## AlGaAsSb (Cm)
DFT-PBE results
E_form: -0.3 eV per atom

## NiBNBi (P4/nmm), sheet, 1 layer
PBE+D3(BJ) results
E_form: 0.2 eV per atom

## GeSiN2O (Cc)
DFT (r2SCAN) results
remark: doubtful: it includes the strain energy of another functional's geometry
E_form: -1.3 eV per atom

## VTaAlScO8 (I-4)
DFT-PBEsol results
E_form: -2.8 eV per atom

## Zn2MgCdO4 (Amm2)
DFT-PBE results
remark: doubtful: it includes the strain energy of another functional's geometry
E_form: -1.6 eV per atom

## SiGeO4 (C222_1)
MACE-MPA-0+D3(BJ) (machine-learned potential) results
E_form: -2.4 eV per atom

## vacancy-ordered double perovskite TiRb2Cl6 (Fm-3m)
WC results
E_form: -2.0 eV per atom
experiment: formation enthalpy = -1778 kJ/mol, or -2.048 eV/atom (powder, 298.15 K, National Bureau of Standards evaluation of solution calorimetry and decomposition pressures)

## PbSnTe2 (R-3m)
PET-OMat-S (machine-learned potential) results
E_form: -0.4 eV per atom

## NbBiCl (P3m1), sheet, 1 layer
PET-OMAD-S (machine-learned potential) results
remark: doubtful: it includes the strain energy of another functional's geometry
E_form: -0.5 eV per atom

## Cu2Y3 (P6_3/m)
MACE-MPA-0 (machine-learned potential) results
E_form: -0.1 eV per atom

## WTe2 (Pmn21)
PET-OMat-S (machine-learned potential) results
remark: doubtful: it includes the strain energy of another functional's geometry
E_form: -0.1 eV per atom
experiment: formation enthalpy = -38 kJ/mol (single crystal, 298.15 K, fluorine combustion calorimetry)

## 1T-HfS2
rVV10 results
E_form: -1.7 eV per atom